Computed values

r2SCAN meta-GGA gives CuNd3O (space group Cmcm) an energy width of the hyperbolic regime of 0.00 eV, a chroma in the L*a*b* color space of 18, a L* value of 80, a colour coordinate a* of -7, a CIE 1976 colour parameter b* of 17 and a lowest principal plasma energy of 2.74 eV. Boltzmann equation in r²SCAN+U predicts that NiMn2Ti3P6O24 (space group R3) has a relative contribution of phonon coherences to the lattice thermal conductivity at 300 K (BTE, r2SCAN+U) of 30.88 % and a mean relative phonon linewidth at 300 K (BTE, r2SCAN+U) of 3.09 %. r2SCAN meta-GGA gives Ag3MgY2 (space group P-3m1) a cell volume per atom of 22 Å³/atom. r²SCAN+rVV10 gives Bi3Ba4 (space group I-43d) a ΔHf of -1.2 eV/atom. r2SCAN meta-GGA predicts that ZrFeF6 (space group R-3) has a cell volume per atom of 15 Å³/atom. r2SCAN meta-GGA gives GdPd (space group Cmcm) a density ρ of 9.58 g cm⁻³, a signed distance to the hull of all other phases (positive above) of -62 meV per atom and a cohesive energy of the solid of 4.91 eV/atom. HSE06 hybrid DFT predicts that Ga3AlN4 (space group Cm) has a calculated Eg^dir of 3.71 eV and a calculated Eg^SOC of 3.70 eV. As measured, Al0.25Ga0.75N (alloy, amorphous) has an optical gap of 4.1 eV (film, from transmission cutoff near 300 nm, UV-visible transmission). As measured, Ga3AlN4 (alloy, P63mc) has a band gap of 3.95 eV (film, 106 nm, 300 K, spectroscopic ellipsometry). phonons at Γ and the response to a field (r²SCAN) gives Cu2MgIn2S5 (space group Cm) a relative permittivity εr (static, AMSET input) of 10.2 and an effective phonon energy for polar optical scattering of 35 meV. r2SCAN meta-GGA predicts that Cd7Li5 (space group C2/m) has a cell volume per atom of 19 Å³/atom. r²SCAN+U+rVV10 gives a (3-1-21)-oriented Nb3TiO6 surface (space group R-3) a specific surface energy of 1.4 J/m^2. Boltzmann equation in r²SCAN predicts that Be2SnGeP4 (space group I-4) has a fraction of the phonon thermal conductivity carried by interband tunneling at 300 K (r2SCAN BTE) of 0.15 %, a ratio of maximum to minimum directional lattice thermal conductivity at 300 K from the Boltzmann transport equation with the r2SCAN functional of 1.16, a lattice thermal conductivity along the least conductive direction at 300 K (BTE, r2SCAN) of 35.71 W/(m·K), a mean relative spectral width of the phonon modes at 300 K from Boltzmann transport theory at the r²SCAN level of 0.26 % and an average κL (r2SCAN, 300 K) of 39.57 W/(m·K). r²SCAN+rVV10 gives Sn2MgSb2 (space group Cmc21) a ratio of the second-largest to the largest principal plasma energy of 0.99, a fraction of incident solar radiation absorbed by a flat surface of 33 %, a luminous transmittance in daylight (10 nm film) of 11 %, a Q_LSP (−ε′/ε″) at 633 nm of 0.08, a reflectance (633 nm) of 65 % and a reflectance difference between polarizations at 633 nm of 12 points.